Q: What does r²SCAN give for ZnSiO3 in #72 (remark: doubtful: a label or description may not fit the structure that was computed)?
A: The V/N is 13.9 A^3/atom.
In the lab, ZnSiO3 (C2/c) shows a volume of 11.05 Å³/atom (diffraction).

Q: What does LAK give for Bi2CuAgO2Se2 in #115?
A: The V/N is 19.5 A^3/atom.

Q: What does PET-OMat-S (machine-learned potential) give for Pd8SbP2 in C2/m?
A: The V/N is 15.7 A^3/atom.

Task: estimate the r²SCAN result for epsilon-Co3N (-1.6% (10-10) biaxial strain) (remark: doubtful).
Answer: V/N 9.4 A^3/atom

Q: What does BEEF-vdW give for Cr4Mo2V3 in #164?
A: The V/N is 13.1 A^3/atom.

Task: estimate the optB88-vdW result for IrGe in #62.
Answer: V/N 16.4 A^3/atom
Experimentally, it has a volume of 15.37 Å³/atom (diffraction).

Q: What does r²SCAN give for InPt3 in #139?
A: The V/N is 16.3 A^3/atom.
Experiment gives InPt3 (Pm-3m) a volume of 15.86 Å³/atom (diffraction).

Q: What does r²SCAN give for AuRh in #141?
A: The V/N is 15.7 A^3/atom.

Task: estimate the r2SCAN+D3(BJ) result for TaF3Br in C2/m.
Answer: V/N 19.6 A^3/atom

Task: estimate the MACE-MPA-0 (machine-learned potential) result for Ni7PdGe4 in #164.
Answer: V/N 12.3 A^3/atom

Q: What does GGA-PBEsol give for Cr2InScO8 in #164?
A: The V/N is 15.8 A^3/atom.

Task: estimate the rev-vdW-DF2 result for Sn2CdCu3O6 in #99.
Answer: V/N 13.0 A^3/atom

Task: estimate the r2SCAN+rVV10 result for PdCoIr2Si2 in #156 (-3% (0001) biaxial strain).
Answer: V/N 12.9 A^3/atom

Task: estimate the r2SCAN+D3(BJ)-ATM result for C2N2O6S2 in C2/c (at 3 GPa).
Answer: V/N 11.3 A^3/atom

Q: What does r2SCAN+D3(BJ) give for Ga4SeS3 in #12 (44% unlike-species pairs, C2/m ordering)?
A: The V/N is 22.3 A^3/atom.

Task: estimate the r²SCAN result for In2Ca3As4 in #12.
Answer: V/N 25.6 A^3/atom

Task: estimate the HSE result for Nb3Ta2 in #139.
Answer: V/N 17.9 A^3/atom

Q: What does PET-OMAD-S (machine-learned potential) give for Pt3Cu4 in R3m (-1.5% biaxial strain in the (10-10) plane)?
A: The V/N is 12.9 A^3/atom.

Task: estimate the OFR2 result for In2Al4As5Bi in #156 (-2.25% (0001) biaxial strain).
Answer: V/N 25.0 A^3/atom

Task: estimate the GGA-PBEsol result for HgCu2GeTe4 in #40.
Answer: V/N 28.2 A^3/atom

Q: What does r²SCAN give for Hf2Si3C2Ge3 in #160?
A: The V/N is 17.8 A^3/atom.

Q: What does GGA-PBEsol give for Ti3NbN in Pm-3m?
A: The V/N is 14.1 A^3/atom.

Q: What does SevenNet-0 (machine-learned potential) give for PdCoY2C in #123?
A: The V/N is 17.8 A^3/atom.

Q: What does MACE-MPA-0 (machine-learned potential) give for SnPu3 in #99 (+0.5% (100) biaxial strain)?
A: The V/N is 26.0 A^3/atom.